Computed values

When h-lutetium manganite (P6₃cm, hexagonal) is calculated with rev-vdW-DF2, the formation energy is -2.8 eV per atom.

Experimentally, YIr2 (Fd-3m) has a formation enthalpy of -178.2 kJ/mol, or -0.6156 eV/atom (powder, direct synthesis calorimetry at 1473 K). We ran PET-OMat (a learned potential that was trained on PBE), at its own relaxed structure and not DFT's on C15 YIr2 (Fd-3m) and found that its formation energy is -0.8 eV per atom.

We ran LAK on orthorhombic HgCdSBr (Cmmm, orthorhombic) and found that its formation energy is -0.3 eV per atom.

Experiment gives ZrNi5 (F-43m) a formation enthalpy of -209.9 kJ/mol (powder, calorimetry). We ran r2SCAN+rVV10 on C15b ZrNi₅ and found that its formation energy is -0.3 eV per atom.

When α-bismuth ferrite is calculated with BLYP, the formation energy is -1.3 eV per atom.

When tetragonal LaNiO₂ (P4/mmm, tetragonal) is calculated with r²SCAN, the formation energy is -2.5 eV per atom.

As measured, USi2 (I41/amd) has a formation enthalpy of -131 kJ/mol (direct-reaction calorimetry). When ThSi2-type uranium disilicide is calculated with r²SCAN, the formation energy is -0.4 eV per atom.

Measurements on AgInSe2 (I-42d) find a formation enthalpy of -241.8 kJ/mol. We ran r²SCAN on tetragonal silver indium selenide and found that its formation energy is -0.5 eV per atom.

When monoclinic LiCrGe₂O₆ (P2₁/c, monoclinic) is calculated with SCAN, the formation energy is -2.1 eV per atom.

When B2 LuPd is calculated with PET-OMATPES (a learned potential that was trained on r2SCAN), at its own relaxed structure and not DFT's, the formation energy is -1.0 eV per atom.

Experiment gives CoS2 (Pa-3) a formation enthalpy of -36.6 kcal/mol (pyrite, 298 K). We ran optB88-vdW on cattierite (cobalt disulfide) and found that its formation energy is -0.5 eV per atom.

We ran r2SCAN+D3 on orthorhombic Ba₅(BO₃)₃F (Pnma, orthorhombic) and found that its formation energy is -3.2 eV per atom.